First-principles data

According to DFT (PBEsol), hexagonal Co2Ir3Ti3 in P-62m (remark: doubtful) has a density of states within about 0.2 eV of the Fermi energy of 0.936 states/eV per atom.

According to PBEsol+D3(BJ)-ATM+SOC, cassiterite (stannic oxide) (+1.5% (100) biaxial strain, out-of-plane dimension fixed) (remark: without LO-TO splitting) has a highest Γ-point phonon frequency of 712 cm-1. In the lab, unstrained SnO2 (rutile, P42/mnm) shows a highest zone-centre phonon of 782 cm⁻¹ (single crystal, B2g, Raman active).

At the PET-OMAD-S (machine-learned potential) level, AgBiSnS4 in Imma shows a wavenumber of the lowest-lying optical phonon at the Brillouin zone centre (negative if imaginary) of 33.88 cm-1, a mean κ_lat (T = 300 K) of 1.153 W/m·K and an orientation-averaged phonon thermal conductivity at 300 K for isotopically pure material of 1.155 W/m·K.

At the hybrid DFT (HSE06) level, cubic AlHfLiPt in F-43m shows a ΔHf of -1.02 eV/atom.

At the DFT (r2SCAN) level, cubic indium(III) phosphate in F-43m shows an average volume per atom of 22.3 Å³/atom. Experimentally, InPO4 (Cmcm) has a volume of 11.75 Å³/atom (diffraction).

At the PET-OMat-S (machine-learned potential) level, tetragonal Ag5Hf in P4/mmm shows an average volume per atom of 18.4 Å³/atom.

According to hybrid DFT (HSE06), Ca2Zn2SiGe in P-6m2 has a ΔHf of -0.51 eV/atom.

At the hybrid DFT (HSE06) level, Cs3SO4F in P-43m shows a ρ of 3.996 g/cm³, a mean nearest-neighbour (NN) spacing of 2.151 Å, a lattice parameter a of 5.977 Å and an average nearest-neighbor distance at the 4-coordinate S site of 1.482 Å.

At the DFT-LDA level, tetragonal RuSn2 in I4/mcm (+2% (110) biaxial strain) shows an average volume per atom of 19.4 Å³/atom. When unstrained RuSn2 (I4/mcm) is measured, the volume is 19.37 Å³/atom (diffraction).

At the r2SCAN+SOC level, tetragonal CuRu in I41/amd shows a ΔHf of 0.24 eV/atom.

At the DFT (r2SCAN) level, hexagonal AlMgY in P63/mmc shows an average volume per atom of 23.5 Å³/atom.

According to DFT (r2SCAN), cubic AgHfPdSn in F-43m has a wavenumber of the lowest-lying optical phonon at the Brillouin zone centre (negative if imaginary) of 94.35 cm-1.

At the hybrid DFT (HSE06) level, Al2TeSe4 in I4/m (remark: doubtful: it includes the strain energy of another functional's geometry) shows a formation energy referenced to the I4/m phases of Al2Se5 and Al2Te5 of -106.1 meV/atom.

At the GW (G₀W₀@r2SCAN) level, hexagonal barium bromide (uniaxial [1-100] strain of -3%) shows a calculated Eg (direct) of 6.124 eV.

At the PET-OMat-S (machine-learned potential) level, rhombohedral AgIrS2 in R3m (remark: without LO-TO splitting) shows a highest Γ-point phonon frequency of 353 cm-1.

At the DFT (r2SCAN) level, cubic InNi2Ti in Fm-3m shows a ΔHf of -0.37 eV/atom. Measurements on InNi2Ti (Fm-3m) find a formation enthalpy of -114 kJ/mol (by high-temperature direct reaction calorimetry).

According to vdW-DF-cx, tetragonal ordered PdIn0.5Al0.5 in P4/mmm has a ΔHf of -0.68 eV/atom.

According to SevenNet-l3i5 (machine-learned potential), hexagonal AlInO3 in P63/mmc (at 3 gigapascals) has a wavenumber of the lowest-lying optical phonon at the Brillouin zone centre (negative if imaginary) of 91.67 cm-1.

At the PBEsol+DMFT level, tetragonal dimanganese phosphide in I4/mcm (+3.6% [001]/[110] shear strain) shows a largest long-lived d-shell local moment in the paramagnetic state of 0.729 μB, a largest equal-time local magnetic moment of any d shell of 2.074 μB and a mass enhancement m*/m of 1.847.

At the WC level, hexagonal ordered Ge0.75Si0.25 in P-6m2 (remark: doubtful: it includes the strain energy of another functional's geometry) shows a ΔHf of 0.03 eV/atom.

At the PET-MAD-S 1.6 (machine-learned potential) level, tetragonal F4K2Nb in I4/mmm shows a wavenumber of the lowest-lying optical phonon at the Brillouin zone centre (negative if imaginary) of -81.86 cm-1.

At the DD-PBE0 level, trigonal ordered MgSe0.5S0.5 in P3m1 (superlattice with 3/3 periodicity) shows a calculated electronic band gap of 4.29 eV.

According to MACE-MPA-0 (machine-learned potential), B2 cobalt aluminide (+2% (111) biaxial strain) has an average volume per atom of 11.9 Å³/atom.

At the DFT (PBEsol) level, cubic CoIn4 in Pm-3m (remark: without LO-TO splitting) shows a highest Γ-point phonon frequency of 289 cm-1.